Calculated properties

[DFT-PBEsol] ordered W0.5Mo0.5 (Imma), started as C2/m: volume = 16 Å³/atom
[MACE-MPA-0 (machine-learned potential)] PbZn4Se5 (I4/mmm), at 2 GPa: volume = 21 Å³/atom
[DFT-PBE] rutile TaO2 (P42/mnm): volume = 12 Å³/atom; vs measured: TaO2 (I41/a): volume = 11.31 Å³/atom (diffraction)
[PET-OMat-S+D3(BJ) (machine-learned potential)] HfSnSSe3 (P3m1), at 4.5 GPa: volume = 22 Å³/atom
[RPBE] Pb2FeBiO6 (P4/mmm): volume = 15 Å³/atom
[DFT-PBE] Ru3Co2Ga5 (R-3m), +1.5% biaxial strain in the (0001) plane: volume = 13 Å³/atom
[PET-OMat-S (machine-learned potential)] Pb2SbBr (P3m1), -0.75% biaxial strain in the (0001) plane: volume = 39 Å³/atom
[DFT (LDA)] ordered Sn0.25Ge0.625Si0.125 (Aem2): volume = 25 Å³/atom
[MACE-MPA-0 (machine-learned potential)] ordered InP0.5As0.5 (P-4m2): volume = 28 Å³/atom
[SevenNet-0 (machine-learned potential)] ordered Ga0.5Al0.5P (R3m): volume = 21 Å³/atom
[SevenNet-0 (machine-learned potential)] CuZn2O3 (Cm): volume = 12 Å³/atom
[PET-MAD-S 1.6 (machine-learned potential)] ordered Zr0.25Ti0.75Si (Pm), at 2 GPa: volume = 15 Å³/atom